First-principles data

VCdAgO₄ (space group Pnma), ε_[001] = -2.4%, uniaxial by PBE -> volume 14 Å³ per atom [observed: unstrained VCdAgO4 (Pnma): volume 13.29 Å³/atom (diffraction)]
GaIn₂As₃ (space group P6₃mc), under biaxial strain of +0.5% in the (0001) plane by PET-MAD-S 1.6 (machine-learned potential) -> energy relative to the unstrained cell 0.561 meV/atom, mean in-plane stress, positive in tension 0.642 GPa